Compound & Space group & Method & Remark & Result & measured \\
\hline
Tl6IBr5 & C2/m & r2SCAN+rVV10 & - & calculated least direct gap 2.26 eV; calculated band gap with spin-orbit coupling 2.00 eV & - \\
monazite-type PbSeO4 & - & DFT-HSE06 & - & calculated least direct gap 5.09 eV; calculated band gap with spin-orbit coupling 4.74 eV; calculated least direct gap with spin-orbit coupling 4.81 eV & band gap = 4.3 eV (powder, diffuse reflectance) \\
Li2CrTiSe4 & P2/m & DFT-HSE06 & - & calculated least direct gap 1.11 eV & - \\
triclinic KGeH2 & P1, no. 1 & DFT-HSE06 & - & calculated least direct gap 2.60 eV; calculated band gap with spin-orbit coupling 2.55 eV & - \\
orthorhombic Ca3FeCl8 & C222, no. 21 & DFT-HSE06 & - & calculated least direct gap 4.04 eV & - \\
cubic Cs2MnF6 & Fm-3m, no. 225 & GW (G₀W₀@r2SCAN) & - & calculated least direct gap 7.09 eV; calculated band gap with spin-orbit coupling 6.99 eV; distance between the two spins' valence tops 1.25 eV; distance between the two spins' conduction bottoms 0.08 eV; quasiparticle weight at valence top 0.76; quasiparticle weight at conduction bottom 0.77 & - \\
monoclinic Cs3Er2NpS6 & C2/m, no. 12 & DFT-HSE06 & 4f levels left out & calculated least direct gap 1.82 eV & - \\
trigonal KCaAsCl6 & P312, no. 149 & r2SCAN+rVV10 & - & calculated least direct gap 3.84 eV & - \\
tetragonal BaTe2 & I4/mcm, no. 140 & GW (G₀W₀@r2SCAN) & - & calculated least direct gap 2.36 eV; quasiparticle weight at valence top 0.77; quasiparticle weight at conduction bottom 0.78; calculated band gap with spin-orbit coupling 1.52 eV; calculated least direct gap with spin-orbit coupling 2.28 eV & - \\
C14H14N2O4S & P-1 & DFT-HSE06 & - & calculated least direct gap 2.82 eV; calculated band gap with spin-orbit coupling 2.78 eV & - \\
monoclinic LiBa2As2 & C2/m, no. 12 & DFT-HSE06 & - & calculated least direct gap 1.21 eV; calculated band gap with spin-orbit coupling 1.18 eV & - \\
monoclinic Gd5O4(SeO3)2Br3 & C2/m, no. 12 & DFT-r2SCAN & - & calculated least direct gap 3.96 eV & - \\
hexagonal SrLuGe4N7 & P63mc, no. 186 & DFT-HSE06 & - & calculated least direct gap 2.95 eV; calculated band gap with spin-orbit coupling 2.95 eV & - \\
Be4H7Br & Pmn21 & DFT-HSE06 & - & calculated least direct gap 6.55 eV; calculated band gap with spin-orbit coupling 6.38 eV & - \\
triclinic C11H9Cl2NO2 & P-1, no. 2 & DFT-HSE06 & - & calculated least direct gap 3.85 eV; calculated band gap with spin-orbit coupling 3.85 eV & - \\
In3WO7 & P1 & DFT-HSE06 & - & calculated least direct gap 1.07 eV & - \\